Simulation summary

crystal	space group	system	functional	remark	result	measured
Mo₃SSe₅	Cm, monoclinic	-0.75% isotropic strain within the (001) plane	rev-vdW-DF2	-	direction-averaged hole mass mh (harmonic mean) 0.924 m0; strain energy per atom 1.035 meV/atom; mean in-plane normal stress in the tension-positive convention -0.960 GPa	-
PbS	I4/mmm	-	r2SCAN+rVV10	-	bulk modulus B0 60 GPa	PbS (galena, Fm-3m): bulk modulus = 58.6 GPa (single crystal, 298 K, adiabatic)
Ni5Ag3	Fmmm	-3.6% uniaxial strain along [100]	GGA-PBEsol	-	magnetic moment 0.25 Bohr magnetons per atom	-
O₂Pr₂Zr	I4/mmm, tetragonal	-	PBEsol+U+SOC	-	highest spin magnetic moment among all atomic sites 1.828 μB; maximum absolute local orbital moment 1.065 μB	-
BrCaO₆Rh	P312, trigonal	+2.4% isotropic strain within the (0001) plane	BLYP	-	volume per atom 13.7 Å^3/atom	-
HfPt2S2Se4	P3m1	-	rev-vdW-DF2	-	volume per atom 21.6 Å^3/atom	-
Hf5Ga3	P63/mcm	-	PET-OMAD-S (machine-learned potential)	-	formation energy from the elements -0.47 eV per atom	formation enthalpy = -363.2 kJ/mol, or -0.4705 eV/atom (298 K, direct synthesis calorimetry)
1T-tantalum(IV) sulfide	-	-	LDA	-	volume per atom 17.9 Å^3/atom	TaS2 (Fmm2): volume = 35.06 Å³/atom (diffraction)
lead tetroxide	Pbam, orthorhombic	-1% isotropic strain within the (001) plane	MACE-MPA-0+D3(BJ) (machine-learned potential)	-	volume per atom 16.9 Å^3/atom	unstrained Pb3O4 (P42/mbc): volume = 18.20 Å³/atom (293 K, diffraction)
Co₄Cr₃Fe	I4/mmm, tetragonal	-	AM05	doubtful	density of states within about 0.4 eV of the Fermi energy 1.107 states/eV per atom; highest spin magnetic moment among all atomic sites 1.737 μB	-
Au₈Ge	I4/mmm, tetragonal	-	r²SCAN	-	Voigt–Reuss–Hill shear modulus 9.11 GPa; E_Hill 26.74 GPa; elastic stiffness c11 142.5 GPa; elastic stiffness c12 136.4 GPa; elastic stiffness c13 136.2 GPa; elastic stiffness c33 150.8 GPa	-
BeMgSe₂	I4̄2d, tetragonal	-	PET-OMat-S (machine-learned potential)	-	bulk modulus B0 57 GPa	-
O₇Sc₂Sr₃	I4/mmm, tetragonal	-	LAK	-	density of states within about 0.4 eV of the Fermi energy 0.921 states/eV per atom	-
TiTaNb	P3m1	-	MACE-MPA-0 (machine-learned potential)	-	bulk modulus B0 147 GPa	-
BaSiZn₂	Pmmn, orthorhombic	-	PET-OMat-S (machine-learned potential)	-	formation energy from the elements -0.18 eV per atom	-
As₂B₇N₃Sb₂	P1, triclinic	-	r²SCAN	-	formation energy from the elements 0.26 eV per atom	-
SrScS2	Imma	C2/m order	AM05	doubtful: it includes the strain energy of another functional's geometry	formation energy from the elements -1.83 eV per atom	-
Sr2FeNbO6	C2/m	-	GGA-PBEsol	not the ground state	magnetic moment 0.49 Bohr magnetons per atom	-
Li2CdPbO4	Imma	Imma order with 62% unlike pairs	r²SCAN	-	density of states within about 0.4 eV of the Fermi energy 0.340 states/eV per atom; ΔE relative to the P2/m configuration 103.3 meV/atom	-
I₆MgNaY	P312, trigonal	-	MN15-L	doubtful	direction-averaged hole mass mh (harmonic mean) 1.000 m0	-
Al₅GaP₅Sb	P3m1, trigonal	-	GFN1-xTB (tight binding)	without LO-TO splitting	highest-frequency Γ mode without LO–TO splitting 464 cm-1	-
C10H2F4O2S	P-1	-	HSE06+D3	-	volume per atom 12.1 Å^3/atom	volume = 11.88 Å³/atom (120 K, diffraction)
Cu₂Si₂U	I4/mmm, tetragonal	-	HSE	-	magnetic moment 0.00 Bohr magnetons per atom	saturation moment per atom = 0.31 μB (single crystal, 4.2 K, magnetisation)
Cd₂S₃Sn	C2/m, monoclinic	C2/m-ordered	r²SCAN	-	direction-averaged hole mass mh (harmonic mean) 0.355 m0; ΔE relative to the Immm configuration -9.951 meV/atom	-
Ca₂GeS₃	C2/c, monoclinic	-	SOGGA	-	photon energy at which the absorption coefficient reaches 10 μm⁻¹ 2.363 eV; reflectance (589 nm) 30.22 %; refractive index at a wavelength of 589 nm 3.442; extinction coefficient k at 589 nm 0.012; refractive index at a wavelength of 193 nm 1.525; extinction coefficient k at 193 nm 1.748	-
CoPd₂Si₄Ti₂	P3̄m1, trigonal	uniaxially strained by -0.8% along [112̄0]	r2SCAN+rVV10	-	volume per atom 15.3 Å^3/atom	-
higher manganese silicide Mn₄Si₇	-	-	AM05	-	direction-averaged hole mass mh (harmonic mean) 1.869 m0	-
BiCsSr	P4/nmm, tetragonal	at a pressure of 3 GPa	mBJ	-	photon energy at which the absorption coefficient reaches 10 μm⁻¹ 2.487 eV; reflectance (589 nm) 26.79 %; refractive index at a wavelength of 589 nm 3.145; extinction coefficient k at 589 nm 0.030; refractive index at a wavelength of 193 nm 0.880; extinction coefficient k at 193 nm 1.304	-
Ni₄Sn	R3̄m, rhombohedral	-	GGA-PBEsol	-	volume per atom 13.0 Å^3/atom	-
Ge₄Pb₇Sn	P3m1, trigonal	-	r²SCAN	-	D_calc 9.002 g/cm3; average nearest-neighbor distance ⟨dNN⟩ 2.921 Å; a-axis length 3.455 Å; cell length c 33.18 Å; mean bond length between the Pb site and its 4 nearest neighbours 3.332 Å	-
Au₂CCoMg	P4/mmm, tetragonal	-	LDA+SOC	-	magnetic moment 0.15 Bohr magnetons per atom	-
Cu₁₂In₃Sn	P4/mmm, tetragonal	-	SevenNet-l3i5 (machine-learned potential)	-	elastic stiffness c44 28.45 GPa; Poisson's ratio (Voigt–Reuss–Hill average) 0.396; polycrystalline longitudinal sound velocity 4.056 km s⁻¹; shear sound speed (polycrystalline) 1.682 km s⁻¹; Debye temperature from elastic wave velocities 232.9 K	-